First-principles data

HSE06 gives gallium on the manganese site in Ba2MnO3 (space group C2/c, no. 15) (1 in 4) (remark: not the ground state) a computed energy gap between occupied and unoccupied states of 0.772 eV, a M_tot per cell of 14 μB and a largest atomic spin magnetic moment of 3.888 μB.

PBE gives LuSc3Ga2Al2O12 (space group R3, no. 146) a shear modulus (VRH average) of 79.73 GPa, a VRH-averaged elastic modulus E of 206.1 GPa, an elastic constant C11 of 323.3 GPa, an elastic constant C12 of 155.9 GPa, an elastic constant C13 of 88.12 GPa and an elastic constant C33 of 224.2 GPa.

HSE06@PBE gives the (010) Sn2GeSeTe2 surface (space group P2_1/m, no. 11) (4.3 Å film) an ionization potential of 5.0 eV.

PBE+D3(BJ) predicts that a neutral vacant zinc site in Mg2ZnO3 (space group Immm, no. 71) (under +1.5% of biaxial strain in the (001) plane ({110} on the underlying cubic axes), 30-atom cell) has a M_tot per cell of 1.998 μB and a largest atomic spin magnetic moment of 0.183 μB.

rev-vdW-DF2 predicts that the (11-20) ordered Cd0.2Hg0.2Zn0.6S surface (space group R3m, no. 160) (3.9 Å film) (remark: doubtful: it includes the strain energy of another functional's geometry) has a specific surface energy of 0.4 J/m².

PBEsol gives the (0001) hexagonal-diamond Ge surface (10.1 Å film, hydrogen-capped) an ionization potential of 4.3 eV.

HSE06+D3(BJ)-ATM gives In6P3SbAs2 (space group P31m, no. 157) a computed band gap of 0.6 eV.

PBE gives CuSe2 (space group Pnnm, no. 58) a lattice parameter along the a axis of 5.061 Å, a b-axis lattice constant of 6.227 Å and a c of 3.813 Å. Experiment gives it a = 5.023, b = 6.196, c = 3.747 Å (diffraction, on the paper's own axes).

LAK predicts that Cu3AgIn4S8 (space group C2) (remark: doubtful: it includes the strain energy of another functional's geometry) has a mixing energy relative to AgInS2 and CuInS2 in the Ama2 structure of 3.407 meV/atom.

PBE predicts that the (010) surface of Sr2ZnWO6 (space group P21/c) (11.4 Å film) has an ionization potential of 5.7 eV.

HSE06@PBE gives the (110) zinc-blende GaN surface (6.4 Å film) a computed lowest direct bandgap of 2.909 eV. In experiments on bulk GaN (zincblende, F-43m), the band gap is 3.24 eV (300 K, direct).

SCAN predicts that Mo3W3CoIr (space group R3, no. 146) has a net magnetic moment μ of 0.3 μB/atom.

r2SCAN predicts that the (11-20) CsLiS surface (space group P6_3/mmc, no. 194) (6.4 Å film) has an ionization potential of 3.8 eV.

rev-vdW-DF2 gives a free-standing 2D crystal of orthorhombic SnSe (space group Pnma, no. 62) (1 layer) an ionization potential of 4.5 eV. Experimentally, SnSe (orthorhombic (GeS-type, Pnma)) has an ionisation energy of 4.92 eV ((100) face, XPS secondary cut-off).

PBE predicts that the (100) ordered Ga0.8Al0.2P surface (space group Imm2, no. 44) (7.8 Å film) has a specific surface energy of 0.8 J/m².

LDA gives a free-standing 2D crystal of 3R-MoS2 (3 layers) a computed band gap of 0.9 eV.

r2SCAN predicts that the (11-20) TiSiC2 surface (space group P3m1, no. 156) (4.9 Å film) (remark: doubtful: it includes the strain energy of another functional's geometry) has a specific surface energy of 2.2 J/m².

PBE0@PBE gives a neutral vacant oxygen site (site 3 of 6) in ordered Hf0.75Zr0.25O2 (space group Amm2, no. 38) (24-atom cell) a computed max. energy gap near EF of 3.641 eV and a computed energy gap between occupied and unoccupied states of 2.827 eV.

PBEsol predicts that InAlO3 (space group R-3c, no. 167) has a volume per atom of 10 A^3/atom.

PET-OMat-S (machine-learned potential) gives the (110) YCu surface (space group Pm-3m, no. 221) (14.5 Å film) a specific surface energy of 0.9 J/m².

HSE06@PBE predicts that the (10-10) 4H-SiC surface (8.0 Å film, hydrogen-capped) has an ionization potential of 5.6 eV.

PET-OMat-S (machine-learned potential) predicts that indium on the molybdenum site (site 1 of 3) in NbMo3S8 (space group Pmm2, no. 25) (1 in 6) (remark: doubtful: it includes the strain energy of another functional's geometry) has a substitution energy E_sub of 4.5 eV.

PBE gives rhodium on the molybdenum site in MoCoAl2 (space group P4/mmm, no. 123) (1 in 8) an average DOS within approximately ±0.4 eV of the Fermi level of 0.640 states/eV per atom, a spin polarization around the Fermi energy of 6.49 %, a M_tot per cell of 2.869 μB and a largest atomic spin magnetic moment of 0.471 μB.

HSEsol predicts that a free-standing 2D crystal of Bi2OS2 (space group P4/nmm, no. 129) (2 layers) has a computed lowest direct bandgap of 0.905 eV. As measured, bulk Bi2OS2 (tetragonal layered, CeOBiS2 type, P4/nmm) has a band gap of 0.99 eV (powder, diffuse reflectance).